Computed values

We ran r²SCAN+rVV10 on the (21-30) surface of Y3GeN2 in P63/mmc and found that its surface energy is 1.52 J/m². We ran r2SCAN on orthorhombic GdRu₂Si in Cmcm and found that its density is 9.66 g/cm³, its energy above competing phases is 176 meV/atom, its cohesive energy is 5.83 eV/atom and its states at Fermi level is 0.77 per eV per atom. In the lab, ZnS (F-43m) shows a volume of 19.09 Å³/atom (diffraction). When zinc-blende ZnS is calculated with r2SCAN, the volume is 19.6 Å³ per atom. We ran r2SCAN on Sr2Ga3 in Cmcm and found that its volume is 27.9 Å³ per atom. When alpha-SrSiO3 in C2/c is calculated with py-sc-fermi, on r²SCAN's energies with HSE06's band edges, the Fermi level at 700 K, above the valence-band top is 1.83 eV and the log10 of the free holes per cm³ at 700 K is 8.5. We ran HSE06 on tetragonal TaMo₂O₆ in P4₂/mnm (spin-paired calculation) and found that its calculated band gap is 0.00 eV. When orthorhombic La₆CoPb₂ in Amm2 is calculated with r2SCAN, the net moment is 0.00 μB per atom. We ran RPA, on RPBE's structures on the (110) surface of tetragonal MgAu₂ in I4/mmm (sites: 1) and found that its adsorption energy of H in the RPA is 0.09 eV.